Simulation summary

Q: What does PET-OMat-S (machine-learned potential) give for HgCd4S5 [R3m] (remark: without LO-TO splitting)?
A: The highest phonon wavenumber at q = 0 (without LO–TO splitting) is 280 cm^-1.

Q: What does DFT (PBEsol) give for PbGe [F4̄3m] (remark: without LO-TO splitting)?
A: The highest phonon wavenumber at q = 0 (without LO–TO splitting) is 173 cm^-1.

Q: What does Stillinger-Weber (force field) give for CdZnSe₂ [R3m] (remark: without LO-TO splitting)?
A: The highest phonon wavenumber at q = 0 (without LO–TO splitting) is 318 cm^-1.

Q: What does PET-OMAD-S (machine-learned potential) give for CuScTe₂ [R3̄m] (remark: without LO-TO splitting)?
A: The highest phonon wavenumber at q = 0 (without LO–TO splitting) is 222 cm^-1.

Task: estimate the MACE-MPA-0 (machine-learned potential) result for PbB2SiO6 [R-3] (remark: without LO-TO splitting).
Answer: highest phonon wavenumber at q = 0 (without LO–TO splitting) 1196 cm^-1

Task: estimate the r2SCAN meta-GGA result for In₄P₂AsSb [R3m] (remark: without LO-TO splitting).
Answer: highest phonon wavenumber at q = 0 (without LO–TO splitting) 319 cm^-1

Q: What does GFN1-xTB (tight binding) give for CuPt-ordered InGaP2 [R3m] (-3.6% biaxial strain in the (10-10) plane) (remark: without LO-TO splitting)?
A: The highest phonon wavenumber at q = 0 (without LO–TO splitting) is 379 cm^-1.
In the lab, unstrained InGaP2 (alloy, F-43m) shows a highest zone-centre phonon of 372 cm⁻¹ (infrared transmission).

Q: What does DFT (PBEsol) give for Ni₅Ge₂Si₃ [P4/mmm] (remark: without LO-TO splitting)?
A: The highest phonon wavenumber at q = 0 (without LO–TO splitting) is 364 cm^-1.

Task: estimate the CHGNet 0.3.0 (machine-learned potential) result for CsInMoWO8 [P3m1] (remark: without LO-TO splitting).
Answer: highest phonon wavenumber at q = 0 (without LO–TO splitting) 918 cm^-1

Task: estimate the SevenNet-0+D3(BJ) (machine-learned potential) result for Sc₂AlN₃ [I4/mmm] (+3% uniaxial deformation along [110]) (remark: without LO-TO splitting).
Answer: highest phonon wavenumber at q = 0 (without LO–TO splitting) 726 cm^-1

Q: What does DFT (PBEsol) give for TiW [Cmmm] (remark: without LO-TO splitting)?
A: The highest phonon wavenumber at q = 0 (without LO–TO splitting) is 241 cm^-1.

Task: estimate the PET-OMat-S (machine-learned potential) result for TiWGe [P-62m] (remark: without LO-TO splitting).
Answer: highest phonon wavenumber at q = 0 (without LO–TO splitting) 302 cm^-1

Q: What does SevenNet-l3i5+D3(BJ) (machine-learned potential) give for LiGaO2 [P4/mmm] (+1.6% uniaxial strain along [001], other dimensions held) (remark: without LO-TO splitting)?
A: The highest phonon wavenumber at q = 0 (without LO–TO splitting) is 593 cm^-1.

Task: estimate the DFT (PBE) result for beta-tin(IV) nitride (remark: without LO-TO splitting).
Answer: highest phonon wavenumber at q = 0 (without LO–TO splitting) 730 cm^-1

Q: What does SevenNet-0 (machine-learned potential) give for a two-dimensional structure of cobalt(II) chloride (remark: without LO-TO splitting)?
A: The highest phonon wavenumber at q = 0 (without LO–TO splitting) is 225 cm^-1.

Q: What does PET-OMat-S (machine-learned potential) give for titanium orthosilicate [Cmmm] (remark: without LO-TO splitting)?
A: The highest phonon wavenumber at q = 0 (without LO–TO splitting) is 830 cm^-1.

Task: estimate the DFT (PBE) result for cubic perovskite cesium cadmium fluoride (biaxially strained by +1% in the (111) plane) (remark: without LO-TO splitting).
Answer: highest phonon wavenumber at q = 0 (without LO–TO splitting) 326 cm^-1

Q: What does AM05 give for AuIn₂ [Fm3̄m] (remark: without LO-TO splitting)?
A: The highest phonon wavenumber at q = 0 (without LO–TO splitting) is 132 cm^-1.

Q: What does DFT (PBE) give for rubidium bromide [P6₃/mmc] (remark: without LO-TO splitting)?
A: The highest phonon wavenumber at q = 0 (without LO–TO splitting) is 86 cm^-1.
Measurements on RbBr (Fm-3m) find a highest zone-centre phonon of 88 cm⁻¹ (film, far-infrared transmission).

Q: What does DFT (PBEsol) give for PtAu [P4/mmm] (biaxially strained by -0.5% in the (110) plane) (remark: without LO-TO splitting)?
A: The highest phonon wavenumber at q = 0 (without LO–TO splitting) is 179 cm^-1.

Task: estimate the r2SCAN meta-GGA result for ScInN₂ [P4/mmm] (remark: without LO-TO splitting).
Answer: highest phonon wavenumber at q = 0 (without LO–TO splitting) 523 cm^-1

Task: estimate the DFT (PBEsol) result for InGaPAs [P4̄m2] (biaxially strained by +0.75% in the (001) plane) (remark: without LO-TO splitting).
Answer: highest phonon wavenumber at q = 0 (without LO–TO splitting) 335 cm^-1

Task: estimate the DFT (PBE) result for sodium tetrafluoroantimonate [R3̄m] (remark: without LO-TO splitting).
Answer: highest phonon wavenumber at q = 0 (without LO–TO splitting) 417 cm^-1

Task: estimate the DFT (PBE) result for niobium arsenide [I4₁md] (biaxially strained by +2% in the (001) plane) (remark: without LO-TO splitting).
Answer: highest phonon wavenumber at q = 0 (without LO–TO splitting) 247 cm^-1
Experimentally, unstrained NbAs (body-centred tetragonal, non-centrosymmetric (C4v), I41md) has a highest zone-centre phonon of 275 cm⁻¹ (single crystal, 300 K, Raman spectroscopy).

Task: estimate the PET-MAD-S 1.6 (machine-learned potential) result for TaVS₅ [C2/m] (remark: without LO-TO splitting).
Answer: highest phonon wavenumber at q = 0 (without LO–TO splitting) 481 cm^-1

Task: estimate the GFN1-xTB (tight binding) result for SbGa5As6 [P31m] (remark: without LO-TO splitting).
Answer: highest phonon wavenumber at q = 0 (without LO–TO splitting) 240 cm^-1

Q: What does DFT (PBEsol) give for SnSi₄C₅ [I4̄] (remark: without LO-TO splitting)?
A: The highest phonon wavenumber at q = 0 (without LO–TO splitting) is 816 cm^-1.

Q: What does DFT (PBE) give for HgZn₃S₂Se₂ [P3m1] (remark: without LO-TO splitting)?
A: The highest phonon wavenumber at q = 0 (without LO–TO splitting) is 301 cm^-1.

Q: What does MACE-MPA-0 (machine-learned potential) give for zinc-blende GaAs [F-43m] (-1.5% biaxial strain in the (001) plane) (remark: without LO-TO splitting)?
A: The highest phonon wavenumber at q = 0 (without LO–TO splitting) is 253 cm^-1.
Experimentally, unstrained GaAs (F-43m) has a highest zone-centre phonon of 268.2 cm⁻¹ (far-infrared ellipsometry).

Q: What does PBEsol+U give for KLaZr₂O₆ [P4/mmm] (remark: without LO-TO splitting)?
A: The highest phonon wavenumber at q = 0 (without LO–TO splitting) is 754 cm^-1.

Task: estimate the SevenNet-0 (machine-learned potential) result for Al₂SbAs [P4̄m2] (remark: without LO-TO splitting).
Answer: highest phonon wavenumber at q = 0 (without LO–TO splitting) 316 cm^-1

Q: What does GFN1-xTB (tight binding) give for Ga2PAs [P-4m2] (remark: without LO-TO splitting)?
A: The highest phonon wavenumber at q = 0 (without LO–TO splitting) is 322 cm^-1.